Calculated properties

* InAl2GaAs3Sb (Cm, monoclinic), (010)-oriented surface, 8.3 Å film: PBE0@PBE calculated smallest valence-to-conduction band gap at the same k-point 2.583 eV
* BaGa2As2 (P21/c, monoclinic): HSE06@PBE calculated smallest valence-to-conduction band gap at the same k-point 1.881 eV
* NaInS2 (R-3m, rhombohedral): DFT-PBEsol calculated smallest valence-to-conduction band gap at the same k-point 2.004 eV
* Al3P2As (P3m1), (11-20) surface, 7.8 Å film: DFT (LDA) calculated smallest valence-to-conduction band gap at the same k-point 1.362 eV
* GeSiO4 (P-421m, tetragonal): SCAN calculated smallest valence-to-conduction band gap at the same k-point 3.636 eV
* LiAgF2 (Pmn21, orthorhombic), (100)-oriented surface, 9.4 Å film: rSCAN calculated smallest valence-to-conduction band gap at the same k-point 2.006 eV
* HfZrO4 (Pmmn, orthorhombic), (010)-oriented surface, 3.6 Å film: HSE06@PBE calculated smallest valence-to-conduction band gap at the same k-point 5.598 eV
* MgTaNbO6 (P42nm), (100) surface, 9.5 Å film: DFT-PBEsol calculated smallest valence-to-conduction band gap at the same k-point 2.620 eV
* zinc-blende GaP (F-43m), (110) surface, 3.9 Å film: HSE06@PBE calculated smallest valence-to-conduction band gap at the same k-point 2.824 eV; vs experiment: bulk GaP (F-43m): smallest direct gap = 2.88 eV (0 K, optical absorption)
* rutile HfO2, (001)-oriented surface, 4.8 Å film: HSEsol calculated smallest valence-to-conduction band gap at the same k-point 3.960 eV; vs experiment: bulk HfO2 (monoclinic, P21/c): smallest direct gap = 5.61 eV (powder, 300 K, diffuse reflectance)
* rutile GeO2 (P42/mnm), (101) surface, 4.8 Å film: HSE06@PBE calculated smallest valence-to-conduction band gap at the same k-point 5.278 eV; vs experiment: bulk GeO2 (rutile, P42/mnm): band gap = 4.68 eV (10 K, optical absorption)
* Mo3S5Se (Cm), sheet, 2 layers: PBE+D3(BJ) calculated smallest valence-to-conduction band gap at the same k-point 1.466 eV